First-principles data

La₂O₆PbTi (space group #146), Bi-on-Pb substitution (Bi_Pb), 1/4 substitution by r2SCAN0 (remark: doubtful) → computed largest eigenvalue gap in the neighborhood of the Fermi level 2.780 eV
rutile vanadium dioxide (space group #136), (1 1 0) surface, slab thickness = 12.8 Å by r2SCAN meta-GGA → net spin moment 0.33 μ_B/atom
Ca₂N₄SrW (space group #31), Ag-on-Sr substitution (Ag_Sr), 1/4 substitution by DFT (PBEsol) → net μ_spin per cell 1 μB, largest on-site spin moment 0.163 μB
Au₂MgY (space group #123), (1 1 0) surface, slab thickness = 9.6 Å by r2SCAN meta-GGA → γ_surf 0.90 J/m2
Hf2TiCu4Si4 (space group C2/m), neutral Cu-on-Si antisite (next to 6 Cu, 2 Hf and 1 Ti), 33-atom cell, from the pure elements by HSE06 hybrid DFT (remark: doubtful: it includes the strain energy of another functional's geometry) → E_form 0.88 eV
HgS₂SeZn₂ (space group #160), (112̄0) surface, slab thickness = 9.8 Å by HISS → ionization potential (IP) 6.29 eV
CoFeNiPt (space group #119) by DFT (PBEsol) → net spin moment 1.37 μ_B/atom; vs measured: Fe0.25Co0.25Ni0.25Pt0.25 (alloy, Fm-3m): saturation moment per atom 1.464 μB (magnetization isotherm at 50 K)
Al₅As₆Ga₂P (space group #8), neutral Ga antisite on the Al site (Ga_Al) (site 5 of 5), 28-atom supercell, referenced to the pure elements by optB88-vdW (remark: doubtful: it includes the strain energy of another functional's geometry) → E_form 0.60 eV
NbO₁₀VW₂ (space group #99), neutral O vacancy (Vac_O) (next to 1 Nb and 1 W), 28-site supercell by HISS (remark: doubtful) → computed largest eigenvalue gap in the neighborhood of the Fermi level 1.165 eV
Ge₃O₈Zn₂ (space group #12) by rigid-ion Morse (force field) → lowest zone-center optical phonon frequency (negative if imaginary) 152.9 cm^-1
HfP₂Sb₂Zr₃ (space group #156), (112̄0) surface, slab thickness = 9.5 Å by HSE06 hybrid DFT → WF 4.03 eV
Cd2GeAs4 (space group Pnma), Mn substituting for As (4-fold site), 1 in 16 by DFT (PBEsol) (remark: doubtful: the moment doesn't fit the electron count, so bands are partly filled on this k-mesh) → net μ_spin per cell 4.444 μB, largest on-site spin moment 3.582 μB
A-site-ordered perovskite Cu₃EuMn₄O₁₂, Ga-on-Mn substitution (Ga_Mn), 1/8 substitution by DFT (PBEsol) (remark: not the ground state) → lattice parameter a 7.200 Å, mean distance between the dopant and its 6 nearest neighbours 1.963 Å, volume change per atom 0.537 %
Hf2ZrSn2Se10 (space group P-1), neutral Sn vacancy, 30-atom cell, from the pure elements by r2SCAN+D3(BJ) (remark: doubtful: it includes the strain energy of another functional's geometry) → E_form 3.79 eV
magnesium sesquicarbide (space group #12) by HSE06 hybrid DFT → cell volume per atom 10.8 Å³/atom
Co3NiCu3 (space group I4mm) by PET-OMat-S (machine-learned potential) → bulk modulus K 168 GPa
MoNb₂Zn (space group #123), (1 1 0) surface, slab thickness = 6.9 Å by HSE06 hybrid DFT → electronic density of states near the Fermi level (within about 0.2 eV) 0.669 states/eV per atom
GaNi₂Sc₄Zn (space group #166), (101̄0) surface, slab thickness = 5.3 Å by DFT (PBEsol) → WF 3.51 eV
Ag2Sb2SeS5 (space group Cm) by r2SCAN+D3(BJ) → electronic density of states near the Fermi level (within about 0.4 eV) 0.396 states/eV per atom
Ag₂SSeTe (space group #8) by DFT (PBEsol) → electronic density of states near the Fermi level (within about 0.4 eV) 0.381 states/eV per atom, mixing energy relative to Ag₂Te₂S and Ag₂Se₂S in the C2/m structure -0.888 meV atom⁻¹
BrCl₃Fr₃K (space group #38) by HSE06 hybrid DFT → bulk modulus K 13 GPa
Ba3Hf2InO9 (space group P-3m1), Sr substituting for Ba (site 1 of 2), 1 in 6 by r2SCAN+D3(BJ)-ATM → electronic density of states near the Fermi level (within about 0.4 eV) 0.732 states/eV per atom
clinopyroxene FeGe₂NaO₆, (0 0 1) surface, slab thickness = 7.9 Å by HSE06 hybrid DFT (remark: not the ground state) → ionization potential (IP) 7.24 eV
Mo₃NbV (space group #63), (0 1 0) surface, slab thickness = 15.6 Å by DFT (PBEsol) → WF 3.91 eV